Simulation summary

GGA-PBEsol predicts that Sr2AuBiO6 (space group C2/m) (+0.8% biaxial strain parallel to (010)) has a lowest Γ-point phonon frequency excluding acoustic modes (imaginary reported as negative) of 73.61 cm⁻¹, an average electronic part of the relative permittivity of 5.508 and a direction-averaged n(0) of 2.347. SCAN0 gives MgZn2SeTe2 (space group P3m1) (uniaxial [0001] strain of +3.6%, laterally clamped) a computed band gap Eg of 2.17 eV. GGA-PBEsol gives ScAl4P5 (space group I-4) (remark: doubtful) an average electron effective mass of 0.60 m_e. Stillinger-Weber (force field) predicts that CdHgTe2 (space group P-4m2) has a CdTe–HgTe mixing energy (F-43m endmembers as reference) of 0.020 meV/atom. GGA-PBEsol predicts that K6OTe2 (space group P-3m1) has a static k value of 9.6. LAK gives NbW3 (space group P4/mmm) a volume of 17.0 Å3/atom. HSE predicts that Na2TlPSe4 (space group I-42m) (at 2 GPa) has a computed smallest direct gap of 2.819 eV. rVV10 gives VZrS3Se (space group Cm) a DOS within ~0.2 eV of EF of 0.506 states/eV per atom, a spin polarisation of the electronic states near the Fermi level of 92.09 % and a maximum local spin moment of 1.066 μB. MACE-MPA-0 (machine-learned potential) predicts that B4PAs2Sb (space group R3m) has a lowest Γ-point phonon frequency excluding acoustic modes (imaginary reported as negative) of 77.11 cm⁻¹. HSE gives Zn2Ge2P3Sb (space group C2) (-3.6% uniaxial deformation along [010]) an a-axis lattice constant of 12.51 Å, a unit cell dimension b of 5.417 Å, a cell parameter along the c axis of 5.725 Å, a ρ of 4.691 g cm⁻³, an average nearest-neighbor distance of 2.379 Å and a minimum first-shell distance around Sb of 2.582 Å. GGA-PBEsol predicts that CdCo2P2 (space group I4/mmm) has a DOS within ~0.2 eV of EF of 0.607 states/eV per atom, an elastic constant C11 of 239.0 GPa, an elastic constant C12 of 114.2 GPa, an elastic constant C13 of 129.8 GPa, an elastic constant C33 of 281.9 GPa and an elastic constant C44 of 38.33 GPa. HSEsol gives CaMg3Se4 (space group Cm) a volume of 27.8 Å3/atom. AFQMC predicts that RbSnH (space group Ama2) has an E_coh per atom of 2.425 eV atom⁻¹. PET-MAD-S 1.6 (machine-learned potential) gives Mg2PtPd (space group I4/mmm) (remark: doubtful: it relaxed to a cell whose proportions differ from the given one's by over 8%) a bulk modulus K of 101 GPa. GGA-PBEsol predicts that SnHfSi2O7 (space group C2) has a bulk modulus K of 123 GPa. r²SCAN gives CsRbLa2O4 (space group P-6m2) (-1.5% biaxial strain in the (0001) plane) an elastic strain energy of 5.643 meV/atom and an average in-plane stress (tensile positive) of -3.006 GPa. PET-MAD-S 1.6 (machine-learned potential) predicts that kesterite Ag2ZnSiSe4 has an elastic constant C44 of 15.00 GPa, a Poisson's ratio νH in the Hill approximation of 0.381, a longitudinal sound velocity vl (polycrystalline) of 3.671 km s⁻¹, a S-wave velocity of the polycrystalline material of 1.608 km s⁻¹ and a Debye temperature derived from elastic moduli of 187.1 K. SCAN+rVV10 predicts that In2AlGaB2Sb6 (space group P1) (remark: doubtful: it includes the strain energy of another functional's geometry) has an E_f of 0.14 eV atom⁻¹. PBEsol+SOC gives VTa5Pt2 (space group P-4m2) a magnetization M of 0.06 Bohr magnetons per atom. GGA-PBEsol predicts that TiZrCN (space group R3m) (lattice fixed to that of HfZrCN) has a bulk resistivity × MFP, basal plane of 10.26 10⁻¹⁶ Ω m² and a ρ × λ parallel to the c axis of 10.07 10⁻¹⁶ Ω m². r2SCAN+D3(BJ) gives bismuth sulfobromide (space group P21/m) (remark: without LO-TO splitting) a highest optical phonon frequency at Γ of 266 cm⁻¹. Experimentally, BiSBr (Pnma) has a highest zone-centre phonon of 287 cm⁻¹ (at room temperature, by Raman spectroscopy, on crystals). r²SCAN gives RbKCaSnO4 (space group P2/m) (-3% biaxial strain parallel to (001)) an a-axis lattice constant of 5.696 Å, a unit cell dimension b of 3.245 Å, a cell parameter along the c axis of 6.585 Å, a ρ of 4.921 g cm⁻³, an average nearest-neighbor distance of 2.284 Å and a minimum first-shell distance around Rb of 2.830 Å. AM05 predicts that BaCu2HfS4 (space group I222) (-2.4% uniaxial deformation along [100]) has a volume of 22.9 Å3/atom. GGA-PBEsol predicts that Ti6ZnSn (space group Pm-3) has a lowest Γ-point phonon frequency excluding acoustic modes (imaginary reported as negative) of 120.8 cm⁻¹, an electron-phonon coupling strength λ of 0.561 and an electron mean free path at 300 K of 2.181 nm. PBEsol+D3 gives InAlSb2 (space group P3m1) a computed band gap Eg of 0.34 eV. vdW-DF-C09 gives indium (space group R-3m) (remark: doubtful) a mean carrier speed at the Fermi energy of 11.09 10⁵ m/s. r²SCAN gives Zr2Ti2GeSi (space group P4mm) (+1% biaxial strain parallel to (001)) a lowest Γ-point phonon frequency excluding acoustic modes (imaginary reported as negative) of 129.4 cm⁻¹. PET-OMat-S (machine-learned potential) gives WRh2Cu (space group I4/mmm) (remark: without LO-TO splitting) a highest optical phonon frequency at Γ of 229 cm⁻¹. HSE06+D3(BJ) predicts that Tl2O2FI (space group Pmm2) has a computed band gap Eg of 0.00 eV. r²SCAN gives Au6P3Te2Se (space group Cm) a DOS within ~0.4 eV of EF of 0.363 states/eV per atom. r²SCAN gives Ag4SrPbO4 (space group C2) a bulk modulus K of 43 GPa. HSE predicts that L12 Ni3Ge (space group Pm-3m) (-3% biaxial strain parallel to (111)) (remark: without LO-TO splitting) has a highest optical phonon frequency at Γ of 342 cm⁻¹.